Calculated properties

crystal & symmetry & system & measured & functional & remark & result \\
\hline
SnGeSi & No. 6 & Sn$_{Si}^{0}$ defect (next to 2 Ge, 1 Si and 1 Sn), 24-atom cell, chemical potentials of the pure elements & - & DFT-PBE & doubtful & formation enthalpy 0.07 eV \\
AuCu$_3$Sn$_4$ intermetallic & No. 12 & (010) surface, film thickness 4.3 Å & - & DFT (LDA) & - & electronic DOS in a window of about ±0.2 eV centered on the Fermi energy 0.394 states/eV per atom \\
Ni$_3$Cd$_2$Sn$_2$ intermetallic & No. 12 & (110) surface, film thickness 8.0 Å & - & DFT-PBE & - & theoretical energy band gap 0.00 eV \\
TiSiC2 & P3m1 & (11-20) surface, 6.4 Å film & - & DFT-r2SCAN & - & electron affinity χ 3.34 eV \\
alpha-quartz germanium dioxide & - & (0001) surface, film thickness 5.8 Å & bulk GeO2 (hexagonal, quartz type, P3121): band gap 6.6 eV & HSE06@PBE & - & theoretical direct gap E$_g$,dir 3.781 eV \\
strontium magnesium zinc nitride Sr$_4$MgZnN$_4$ & No. 65 & (100) surface, film thickness 5.4 Å & - & DFT-r2SCAN & - & electron affinity χ 2.49 eV \\
RhAl$_2$ intermetallic & No. 123 & V$_{Rh}^{0}$ defect, supercell size: 24 atoms & - & DFT-r2SCAN & - & electronic DOS in a window of about ±0.4 eV centered on the Fermi energy 0.367 states/eV per atom \\
Ni$_4$Hf$_4$SiGe$_3$ & No. 215 & - & - & MACE-MPA-0 (machine-learned potential) & - & K$_0$ 153 GPa \\
Co$_2$NiSiGe & No. 187 & (11$\bar{2}$0) surface, film thickness 3.8 Å & - & PET-OMat-S (machine-learned potential) & - & specific surface energy 1.50 J/m2 \\
TlSe-type thallium indium disulfide & No. 140 & (100) surface, film thickness 15.5 Å & - & r2SCAN+rVV10 & - & specific surface energy 0.35 J/m2 \\
lithium hexafluorostannate & No. 162 & (10$\bar{1}$0) surface, film thickness 17.5 Å & - & DFT-PBEsol & - & theoretical energy band gap 5.37 eV \\
FeB-type zirconium monosilicide & - & (010) surface, film thickness 3.8 Å & - & DFT (LDA) & doubtful: it includes the strain energy of another functional's geometry & specific surface energy 2.19 J/m2 \\
Sb4SeTe5 & P2/m & sheet, 2 layers & - & PBE+D3(BJ) & - & electron affinity χ 4.35 eV \\
In2S3 & R-3m & sheet, 1 layer & - & DFT (LDA) & - & energy of cleavage 0.18 J/m2 \\
TiZrCN & R3m & neutral Ti vacancy, 28-atom cell & - & TPSS & - & electronic DOS in a window of about ±0.4 eV centered on the Fermi energy 0.211 states/eV per atom \\
titanium iridium silicide TiIrSi$_2$ & No. 11 & - & - & r2SCAN+rVV10 & - & theoretical energy band gap 0.00 eV \\
Li2TaSbO6 & R-3 & - & - & DFT-PBE & - & lattice parameter a 5.214 Å; cell length c 13.77 Å \\
gold copper antimonide AuCuSb$_2$ & No. 164 & Co$_{Cu}$ defect, on 1 of 9 sublattice sites & - & DFT-PBEsol & - & lattice parameter a 4.267 Å; cell length c 5.267 Å; ⟨d$_{NN}$⟩ (dopant site, 8-fold coordination) 2.648 Å; relative change in volume per atom -0.698 % \\
Sn2SSeTe2 & P3m1, No. 156 & I dopant on a Te site (I_Te) (site 1 of 2), 1-in-8 replacement & - & r2SCAN+rVV10 & doubtful: it includes the strain energy of another functional's geometry & ΔE$_{sub}$ -0.81 eV \\
hexagonal nickel selenide & - & (10$\bar{1}$0) surface, film thickness 12.7 Å & - & PET-OMat-S (machine-learned potential) & - & specific surface energy 0.45 J/m2 \\
α-calcium fluoride & - & V$_{F}^{0}$ defect, supercell size: 48 atoms & - & DFT-PBEsol & - & mean outward displacement of first-shell atoms from the defect site 0.030 Å; displacement d$_{max}$ of the most displaced host atom 0.030 Å \\
bismuth indium sulfide BiInS$_3$ & - & Sn$_{In}$ defect in a sheet, on 1 of 7 sublattice sites & - & PET-OMat-S (machine-learned potential) & - & ΔE$_{sub}$ 0.56 eV \\
FeB-type hafnium monosilicide & - & - & a = 6.889, b = 3.772, c = 5.223 Å (diffraction, on the paper's own axes) & DFT-r2SCAN & - & lattice parameter a 6.862 Å; lattice constant b 3.770 Å; cell length c 5.221 Å \\
potassium palladium hydride K$_2$PdH$_4$ & No. 139 & - & - & DFT-PBEsol & - & highest zone-center phonon frequency of the computed cell 1868 cm^-1 \\
niobium lead silicide Nb$_6$PbSi & No. 200 & - & - & DFT-r2SCAN & - & atomic volume 18.1 Å3/atom \\
AlKGeO$_4$ & No. 159 & - & - & DFT-PBEsol & - & E$_{form}$ -2.34 eV atom⁻¹ \\
TaNO & No. 12 & (100) surface, film thickness 18.7 Å & bulk TaNO (C2/m): band gap 2.03 eV (powder, optical) & DFT-PBE & - & theoretical energy band gap 2.22 eV \\
B20 rhodium germanide & No. 198 & As$_{Ge}$ defect, on 1 of 16 sublattice sites & - & DFT-PBEsol & - & ΔE$_{sub}$ 0.65 eV \\
Ti$_2$CN & No. 166 & - & - & DFT-PBEsol & - & electronic DOS in a window of about ±0.2 eV centered on the Fermi energy 0.331 states/eV per atom; mean Fermi velocity ⟨v$_F$⟩ 6.007 10⁵ m/s \\
ordered Ge$_{1.5}$Si$_{1.5}$N$_4$ & No. 174 & Sb$_{Si}$ defect, on 1 of 6 sublattice sites & - & DFT-PBEsol & - & ΔE$_{sub}$ 6.26 eV \\
SrEuSiGe3 & Imm2 & - & - & DFT-r2SCAN & - & theoretical energy band gap 0.00 eV \\
hcp Sc & P63/mmc & (10-10) surface, 11.5 Å film & - & DFT-PBE & - & electronic DOS in a window of about ±0.2 eV centered on the Fermi energy 1.986 states/eV per atom \\